DFT results

AgScSe2 (space group P-3m1), temperature: 300 by Boltzmann equation in PBEsol → mean lattice thermal conductivity at 300 K by the Boltzmann equation in PBEsol 1.18 W/(m K), lattice thermal conductivity in its worst direction at 300 K by the Boltzmann equation in PBEsol 0.88 W/(m K), ratio of the best direction's lattice thermal conductivity to the worst's at 300 K by the Boltzmann equation in PBEsol 1.52, mean width of the phonons, as a share of their frequency, at 300 K by the Boltzmann equation in PBEsol 7.06 %, share of the lattice thermal conductivity that is tunnelling between modes at 300 K by the Boltzmann equation in PBEsol 15.75 %
ordered MgSe<sub>0.5</sub>S<sub>0.5</sub> (space group P-4m2), temperature: 300 by Boltzmann equation in PBEsol → mean lattice thermal conductivity at 300 K by the Boltzmann equation in PBEsol 14.96 W/(m K), lattice thermal conductivity in its worst direction at 300 K by the Boltzmann equation in PBEsol 12.68 W/(m K), ratio of the best direction's lattice thermal conductivity to the worst's at 300 K by the Boltzmann equation in PBEsol 1.27, mean width of the phonons, as a share of their frequency, at 300 K by the Boltzmann equation in PBEsol 0.90 %, share of the lattice thermal conductivity that is tunnelling between modes at 300 K by the Boltzmann equation in PBEsol 0.52 %
In<sub>4</sub>Se<sub>3</sub> (space group Pnnm), temperature: 300 by Boltzmann equation in PBEsol → mean lattice thermal conductivity at 300 K by the Boltzmann equation in PBEsol 0.64 W/(m K), lattice thermal conductivity in its worst direction at 300 K by the Boltzmann equation in PBEsol 0.46 W/(m K), ratio of the best direction's lattice thermal conductivity to the worst's at 300 K by the Boltzmann equation in PBEsol 2.06, mean width of the phonons, as a share of their frequency, at 300 K by the Boltzmann equation in PBEsol 4.40 %, share of the lattice thermal conductivity that is tunnelling between modes at 300 K by the Boltzmann equation in PBEsol 20.00 %; vs experiment: thermal conductivity 0.84 W/(m K) (polycrystal, 323 K, less the electrons' part, laser flash)
In7AlP8 (space group F-43m), temperature: 300 by Boltzmann equation in PBEsol → mean lattice thermal conductivity at 300 K by the Boltzmann equation in PBEsol 33.43 W/(m K), lattice thermal conductivity in its worst direction at 300 K by the Boltzmann equation in PBEsol 33.43 W/(m K), ratio of the best direction's lattice thermal conductivity to the worst's at 300 K by the Boltzmann equation in PBEsol 1.00, mean width of the phonons, as a share of their frequency, at 300 K by the Boltzmann equation in PBEsol 0.40 %
ordered CdSiSb<sub>0.5</sub>As<sub>1.5</sub> (space group C2), temperature: 300 by Boltzmann equation in PBEsol → mean lattice thermal conductivity at 300 K by the Boltzmann equation in PBEsol 4.82 W/(m K), lattice thermal conductivity in its worst direction at 300 K by the Boltzmann equation in PBEsol 4.40 W/(m K), ratio of the best direction's lattice thermal conductivity to the worst's at 300 K by the Boltzmann equation in PBEsol 1.22, mean width of the phonons, as a share of their frequency, at 300 K by the Boltzmann equation in PBEsol 1.32 %, share of the lattice thermal conductivity that is tunnelling between modes at 300 K by the Boltzmann equation in PBEsol 1.66 %
MgAl<sub>2</sub>Te<sub>4</sub> (space group I-4), temperature: 300 by Boltzmann equation in PBEsol → mean lattice thermal conductivity at 300 K by the Boltzmann equation in PBEsol 3.34 W/(m K), lattice thermal conductivity in its worst direction at 300 K by the Boltzmann equation in PBEsol 3.04 W/(m K), ratio of the best direction's lattice thermal conductivity to the worst's at 300 K by the Boltzmann equation in PBEsol 1.30, mean width of the phonons, as a share of their frequency, at 300 K by the Boltzmann equation in PBEsol 0.92 %, share of the lattice thermal conductivity that is tunnelling between modes at 300 K by the Boltzmann equation in PBEsol 1.35 %
CaNiP2O7 (space group P-1), temperature: 300 by Boltzmann equation in PBEsol (remark: without scattering by spins) → mean lattice thermal conductivity at 300 K by the Boltzmann equation in PBEsol 2.00 W/(m K), lattice thermal conductivity in its worst direction at 300 K by the Boltzmann equation in PBEsol 1.60 W/(m K), ratio of the best direction's lattice thermal conductivity to the worst's at 300 K by the Boltzmann equation in PBEsol 1.48
Na<sub>3</sub>InO<sub>3</sub> (space group P-1), temperature: 300 by Boltzmann equation in PBEsol → mean lattice thermal conductivity at 300 K by the Boltzmann equation in PBEsol 2.29 W/(m K), lattice thermal conductivity in its worst direction at 300 K by the Boltzmann equation in PBEsol 1.90 W/(m K), ratio of the best direction's lattice thermal conductivity to the worst's at 300 K by the Boltzmann equation in PBEsol 1.54, mean width of the phonons, as a share of their frequency, at 300 K by the Boltzmann equation in PBEsol 4.60 %, share of the lattice thermal conductivity that is tunnelling between modes at 300 K by the Boltzmann equation in PBEsol 16.86 %
full-Heusler Fe<sub>2</sub>VAl, temperature: 300 by Boltzmann equation in PBEsol (remark: without scattering by electrons) → mean lattice thermal conductivity at 300 K by the Boltzmann equation in PBEsol 68.74 W/(m K), lattice thermal conductivity in its worst direction at 300 K by the Boltzmann equation in PBEsol 68.74 W/(m K), ratio of the best direction's lattice thermal conductivity to the worst's at 300 K by the Boltzmann equation in PBEsol 1.00; vs experiment: thermal conductivity 27 W/(m K) (298 K)
layered LiNbO<sub>2</sub>, temperature: 300 by Boltzmann equation in PBEsol → mean lattice thermal conductivity at 300 K by the Boltzmann equation in PBEsol 21.40 W/(m K), lattice thermal conductivity in its worst direction at 300 K by the Boltzmann equation in PBEsol 5.08 W/(m K), ratio of the best direction's lattice thermal conductivity to the worst's at 300 K by the Boltzmann equation in PBEsol 5.82, mean width of the phonons, as a share of their frequency, at 300 K by the Boltzmann equation in PBEsol 1.53 %, share of the lattice thermal conductivity that is tunnelling between modes at 300 K by the Boltzmann equation in PBEsol 0.70 %
Ca<sub>4</sub>Bi<sub>2</sub>O<sub>9</sub> (space group P-3c1), temperature: 300, grain: 20 by Boltzmann equation in PBEsol → mean lattice thermal conductivity at 300 K by the Boltzmann equation in PBEsol 5.43 W/(m K), lattice thermal conductivity in its worst direction at 300 K by the Boltzmann equation in PBEsol 4.90 W/(m K), ratio of the best direction's lattice thermal conductivity to the worst's at 300 K by the Boltzmann equation in PBEsol 1.16, mean width of the phonons, as a share of their frequency, at 300 K by the Boltzmann equation in PBEsol 1.93 %, share of the lattice thermal conductivity that is tunnelling between modes at 300 K by the Boltzmann equation in PBEsol 7.29 %, mean lattice thermal conductivity in grains of 20 nm at 300 K by the Boltzmann equation in PBEsol 1.91 W/(m K)
GdScO3 (space group P63cm), temperature: 300, grain: 20 by Boltzmann equation in PBEsol (remark: without scattering by spins) → mean lattice thermal conductivity at 300 K by the Boltzmann equation in PBEsol 10.38 W/(m K), lattice thermal conductivity in its worst direction at 300 K by the Boltzmann equation in PBEsol 9.50 W/(m K), ratio of the best direction's lattice thermal conductivity to the worst's at 300 K by the Boltzmann equation in PBEsol 1.14, mean lattice thermal conductivity in grains of 20 nm at 300 K by the Boltzmann equation in PBEsol 3.50 W/(m K); vs experiment: GdScO3 (Pnma): thermal conductivity 3.5 W/(m K) (350 K, 3-omega)
Ba<sub>2</sub>ZnS<sub>3</sub> (space group Pnma), temperature: 300 by Boltzmann equation in PBEsol → mean lattice thermal conductivity at 300 K by the Boltzmann equation in PBEsol 1.94 W/(m K), lattice thermal conductivity in its worst direction at 300 K by the Boltzmann equation in PBEsol 1.62 W/(m K), ratio of the best direction's lattice thermal conductivity to the worst's at 300 K by the Boltzmann equation in PBEsol 1.42, mean width of the phonons, as a share of their frequency, at 300 K by the Boltzmann equation in PBEsol 2.19 %, share of the lattice thermal conductivity that is tunnelling between modes at 300 K by the Boltzmann equation in PBEsol 7.81 %
spinel ZnRh<sub>2</sub>O<sub>4</sub>, temperature: 300 by Boltzmann equation in PBEsol → mean lattice thermal conductivity at 300 K by the Boltzmann equation in PBEsol 45.16 W/(m K), lattice thermal conductivity in its worst direction at 300 K by the Boltzmann equation in PBEsol 45.16 W/(m K), ratio of the best direction's lattice thermal conductivity to the worst's at 300 K by the Boltzmann equation in PBEsol 1.00, mean width of the phonons, as a share of their frequency, at 300 K by the Boltzmann equation in PBEsol 0.35 %, share of the lattice thermal conductivity that is tunnelling between modes at 300 K by the Boltzmann equation in PBEsol 0.93 %
Ti<sub>2</sub>SnO<sub>6</sub> (space group P-31m), temperature: 300, grain: 20 by Boltzmann equation in PBEsol → mean lattice thermal conductivity at 300 K by the Boltzmann equation in PBEsol 7.13 W/(m K), lattice thermal conductivity in its worst direction at 300 K by the Boltzmann equation in PBEsol 6.82 W/(m K), ratio of the best direction's lattice thermal conductivity to the worst's at 300 K by the Boltzmann equation in PBEsol 1.07, mean width of the phonons, as a share of their frequency, at 300 K by the Boltzmann equation in PBEsol 5.28 %, share of the lattice thermal conductivity that is tunnelling between modes at 300 K by the Boltzmann equation in PBEsol 8.31 %, mean lattice thermal conductivity in grains of 20 nm at 300 K by the Boltzmann equation in PBEsol 3.22 W/(m K)
TlPd2Se3 (space group P-3m1), temperature: 300 by Boltzmann equation in PBEsol (remark: without scattering by electrons) → mean lattice thermal conductivity at 300 K by the Boltzmann equation in PBEsol 1.54 W/(m K), lattice thermal conductivity in its worst direction at 300 K by the Boltzmann equation in PBEsol 0.70 W/(m K), ratio of the best direction's lattice thermal conductivity to the worst's at 300 K by the Boltzmann equation in PBEsol 2.79
langasite-type Ba<sub>3</sub>Ga<sub>3</sub>NbSi<sub>2</sub>O<sub>14</sub>, temperature: 300 by Boltzmann equation in PBEsol → mean lattice thermal conductivity at 300 K by the Boltzmann equation in PBEsol 2.30 W/(m K), lattice thermal conductivity in its worst direction at 300 K by the Boltzmann equation in PBEsol 1.96 W/(m K), ratio of the best direction's lattice thermal conductivity to the worst's at 300 K by the Boltzmann equation in PBEsol 1.52, mean width of the phonons, as a share of their frequency, at 300 K by the Boltzmann equation in PBEsol 3.01 %, share of the lattice thermal conductivity that is tunnelling between modes at 300 K by the Boltzmann equation in PBEsol 17.93 %
cubic BP, temperature: 300 by Boltzmann equation in PBEsol → mean lattice thermal conductivity at 300 K by the Boltzmann equation in PBEsol 502.27 W/(m K), lattice thermal conductivity in its worst direction at 300 K by the Boltzmann equation in PBEsol 502.27 W/(m K), ratio of the best direction's lattice thermal conductivity to the worst's at 300 K by the Boltzmann equation in PBEsol 1.00, mean width of the phonons, as a share of their frequency, at 300 K by the Boltzmann equation in PBEsol 0.16 %, share of the lattice thermal conductivity that is tunnelling between modes at 300 K by the Boltzmann equation in PBEsol 0.12 %; vs experiment: thermal conductivity 4.6 W/(cm K) (zincblende)
AgZnGaTe<sub>3</sub> (space group C222<sub>1</sub>), temperature: 300 by Boltzmann equation in PBEsol → mean lattice thermal conductivity at 300 K by the Boltzmann equation in PBEsol 3.62 W/(m K), lattice thermal conductivity in its worst direction at 300 K by the Boltzmann equation in PBEsol 3.11 W/(m K), ratio of the best direction's lattice thermal conductivity to the worst's at 300 K by the Boltzmann equation in PBEsol 1.27, mean width of the phonons, as a share of their frequency, at 300 K by the Boltzmann equation in PBEsol 1.91 %, share of the lattice thermal conductivity that is tunnelling between modes at 300 K by the Boltzmann equation in PBEsol 3.24 %
Ba<sub>2</sub>SnS<sub>4</sub> (space group P2<sub>1</sub>/c), temperature: 300 by Boltzmann equation in PBEsol → mean lattice thermal conductivity at 300 K by the Boltzmann equation in PBEsol 0.545 W/(m K), lattice thermal conductivity in its worst direction at 300 K by the Boltzmann equation in PBEsol 0.48 W/(m K), ratio of the best direction's lattice thermal conductivity to the worst's at 300 K by the Boltzmann equation in PBEsol 1.29, mean width of the phonons, as a share of their frequency, at 300 K by the Boltzmann equation in PBEsol 5.08 %, share of the lattice thermal conductivity that is tunnelling between modes at 300 K by the Boltzmann equation in PBEsol 35.00 %
CdWN2 (space group P63/mmc), temperature: 300, grain: 50 by Boltzmann equation in PBEsol (remark: without scattering by electrons; metallic, and in good metals electrons carry most of the heat; the lattice part leaves out scattering by electrons, so may be too high) → mean lattice thermal conductivity at 300 K by the Boltzmann equation in PBEsol 51.13 W/(m K), lattice thermal conductivity in its worst direction at 300 K by the Boltzmann equation in PBEsol 24.38 W/(m K), ratio of the best direction's lattice thermal conductivity to the worst's at 300 K by the Boltzmann equation in PBEsol 2.65, mean lattice thermal conductivity in grains of 50 nm at 300 K by the Boltzmann equation in PBEsol 20.05 W/(m K)
Zn<sub>2</sub>SiS<sub>4</sub> (space group I-4), temperature: 300 by Boltzmann equation in PBEsol → mean lattice thermal conductivity at 300 K by the Boltzmann equation in PBEsol 10.43 W/(m K), lattice thermal conductivity in its worst direction at 300 K by the Boltzmann equation in PBEsol 9.65 W/(m K), ratio of the best direction's lattice thermal conductivity to the worst's at 300 K by the Boltzmann equation in PBEsol 1.12, mean width of the phonons, as a share of their frequency, at 300 K by the Boltzmann equation in PBEsol 1.14 %, share of the lattice thermal conductivity that is tunnelling between modes at 300 K by the Boltzmann equation in PBEsol 0.74 %
ordered CuIn<sub>0.5</sub>Ga<sub>0.5</sub>Te<sub>2</sub> (space group I-4), temperature: 300 by Boltzmann equation in PBEsol → mean lattice thermal conductivity at 300 K by the Boltzmann equation in PBEsol 8.53 W/(m K), lattice thermal conductivity in its worst direction at 300 K by the Boltzmann equation in PBEsol 8.15 W/(m K), ratio of the best direction's lattice thermal conductivity to the worst's at 300 K by the Boltzmann equation in PBEsol 1.07, mean width of the phonons, as a share of their frequency, at 300 K by the Boltzmann equation in PBEsol 1.22 %, share of the lattice thermal conductivity that is tunnelling between modes at 300 K by the Boltzmann equation in PBEsol 1.01 %
La<sub>3</sub>YS<sub>6</sub> (space group R-3), temperature: 300 by Boltzmann equation in PBEsol → mean lattice thermal conductivity at 300 K by the Boltzmann equation in PBEsol 3.32 W/(m K), lattice thermal conductivity in its worst direction at 300 K by the Boltzmann equation in PBEsol 2.81 W/(m K), ratio of the best direction's lattice thermal conductivity to the worst's at 300 K by the Boltzmann equation in PBEsol 1.27, mean width of the phonons, as a share of their frequency, at 300 K by the Boltzmann equation in PBEsol 1.52 %, share of the lattice thermal conductivity that is tunnelling between modes at 300 K by the Boltzmann equation in PBEsol 6.49 %